Calculated properties

| compound | space group | functional | remark | result | experimental value |
|---|---|---|---|---|---|
| K2Si2O5 | Cc | BLYP | it relaxed far from the starting structure | formation energy per atom -2.60 eV/atom | formation enthalpy = -2508.7 kJ/mol, or -2.889 eV/atom (monoclinic, 298 K) |
| orthorhombic LaGaO3 | Pnma | r2SCAN | - | calculated VBM–CBM gap 4.39 eV | band gap = 4.4 eV |
| TiB | Pnma | HSE06 | - | total magnetic moment per atom 0.00 Bohr magnetons per atom | - |
| GdPt2 | Fd-3m | r2SCAN0 | - | local spin moment on Gd 7.15 Bohr magnetons | - |
| Sr(OH)2 | Pnma | r2SCAN | - | lattice parameter along the a axis 9.832 Å; b 3.909 Å; c-axis lattice parameter 6.042 Å | - |
| C15 LuRh2 | Fd-3m | HSEsol | - | total magnetic moment per atom 0.00 Bohr magnetons per atom | - |
| rock salt GdN | - | BLYP | - | formation energy per atom -1.57 eV/atom | formation enthalpy = -331 kJ/mol (rock salt) |
| NiWO4 | P2/c | revPBE+D3 | D3 may have made this false | maximum Gamma-point phonon wavenumber with the LO-TO correction 830 1/cm | - |